{"formula": "Ga₂NbO₈Ta", "sg": "Cmmm", "xc": "PBEsol", "remark": "without LO-TO splitting", "top optical phonon [cm⁻¹]": 810}
{"formula": "AsGa₂InP₂", "sg": "I-4m2", "case": "at 1.5 GPa", "xc": "PET-MAD-S 1.6 (machine-learned potential)", "remark": "without LO-TO splitting", "top optical phonon [cm⁻¹]": 352}
{"formula": "C₂GaSTi₄", "sg": "P-6m2", "xc": "MACE-MPA-0 (machine-learned potential)", "remark": "without LO-TO splitting", "top optical phonon [cm⁻¹]": 514}
{"formula": "HfMgZn₂", "sg": "Fm-3m", "xc": "HSE12", "remark": "without LO-TO splitting", "top optical phonon [cm⁻¹]": 252}
{"formula": "Nb₂PdS₄Se₂", "sg": "C2/m", "case": "+0.5% uniaxial strain along [010]", "xc": "rVV10", "remark": "without LO-TO splitting", "top optical phonon [cm⁻¹]": 356}
{"formula": "Ga₃InY₄", "sg": "P4/mmm", "xc": "PBEsol", "remark": "without LO-TO splitting", "top optical phonon [cm⁻¹]": 208}
{"formula": "HgSeTeZn", "sg": "R3m", "xc": "SevenNet-l3i5+D3(BJ) (machine-learned potential)", "remark": "without LO-TO splitting", "top optical phonon [cm⁻¹]": 207}
{"formula": "CsNa₂S₃SbSe", "sg": "Cm", "xc": "r²SCAN", "remark": "without LO-TO splitting", "top optical phonon [cm⁻¹]": 373}
{"formula": "HfS (hafnium monosulfide)", "sg": "I4₁md", "case": "-2% biaxial strain in the (001) plane", "xc": "MACE-MPA-0+D3(BJ) (machine-learned potential)", "remark": "without LO-TO splitting", "top optical phonon [cm⁻¹]": 306}
{"formula": "As₃In₄P", "sg": "P-4m2", "xc": "PBEsol", "remark": "without LO-TO splitting", "top optical phonon [cm⁻¹]": 299}
{"formula": "In₂S₃ (indium sulfide)", "sg": "C2/m", "xc": "PBEsol", "remark": "without LO-TO splitting", "top optical phonon [cm⁻¹]": 303, "experiment": "In2S3 (tetragonal defect spinel, I41/amd): highest zone-centre phonon = 367 cm⁻¹ (Raman scattering)"}
{"formula": "AlAu₂GaZr₂", "sg": "P-6m2", "xc": "PBEsol", "remark": "without LO-TO splitting", "top optical phonon [cm⁻¹]": 321}
{"formula": "BaMn2Sb2", "sg": "I4/mmm", "case": "+3% uniaxial strain along [100], other dimensions held", "xc": "PBEsol", "remark": "not the ground state; without LO-TO splitting", "top optical phonon [cm⁻¹]": 208}
{"formula": "CuHfS₄Sc", "sg": "Imma", "xc": "r²SCAN", "remark": "without LO-TO splitting", "top optical phonon [cm⁻¹]": 376}
{"formula": "CNSi₂Zr₄", "sg": "P-3m1", "xc": "r²SCAN", "remark": "without LO-TO splitting", "top optical phonon [cm⁻¹]": 554}
{"formula": "ScZrTaO6", "sg": "P42nm", "xc": "r²SCAN", "remark": "without LO-TO splitting", "top optical phonon [cm⁻¹]": 830}
{"formula": "HfPt₄Se₉Te", "sg": "P3m1", "case": "+2.4% biaxial strain in the (0001) plane, other dimensions held", "xc": "r²SCAN+D3(BJ)", "remark": "without LO-TO splitting", "top optical phonon [cm⁻¹]": 227}
{"formula": "Ag₂S₄SiZn", "sg": "Pc", "xc": "r²SCAN", "remark": "without LO-TO splitting", "top optical phonon [cm⁻¹]": 516}
{"formula": "Ba₂Mn₂O₈Sr", "sg": "R-3m", "case": "-0.75% biaxial strain in the (0001) plane", "xc": "r²SCAN", "remark": "without LO-TO splitting", "top optical phonon [cm⁻¹]": 874}
{"formula": "Pt₂S₂SeTe₅Zr₂", "sg": "Cm", "xc": "r²SCAN", "remark": "without LO-TO splitting", "top optical phonon [cm⁻¹]": 384}
{"formula": "AgAlGa₂La", "sg": "I-4m2", "xc": "LDA", "remark": "without LO-TO splitting", "top optical phonon [cm⁻¹]": 266}
{"formula": "GePb₅Sn₂", "sg": "Pm", "xc": "r²SCAN", "remark": "without LO-TO splitting", "top optical phonon [cm⁻¹]": 170}
{"formula": "AsIn₂Sb", "sg": "I-42d", "xc": "r²SCAN", "remark": "without LO-TO splitting", "top optical phonon [cm⁻¹]": 212}
{"formula": "As₄BeCdGe₂", "sg": "I-4", "case": "-2% uniaxial strain along [001]", "xc": "PET-OMat-S (machine-learned potential)", "remark": "without LO-TO splitting", "top optical phonon [cm⁻¹]": 469}